Simulation summary

At the DFT-PBEsol level, WTiRh$_{6}$ (space group P$\bar{6}$m2, hexagonal) shows a computed E$_{gap}$ of 0.00 eV.

According to DFT-HSE06, SrPbO$_{3}$ (space group C2/m, monoclinic) has a computed E$_{gap}$ of 2.06 eV. Measurements on SrPbO3 (Pnma) find a band gap of 1.76 eV (optical).

According to DFT-HSE06, MgLa$_{2}$HfO$_{6}$ (space group R$\bar{3}$, rhombohedral) (fixed MgLa$_{2}$GeO$_{6}$ cell) has a computed E$_{gap}$ of 6.41 eV.

At the DFT (LDA) level, AlBN$_{2}$ (space group P$\bar{4}$m2, tetragonal) (-4.5% [100] uniaxial strain, lateral dimensions fixed) shows a computed E$_{gap}$ of 2.04 eV.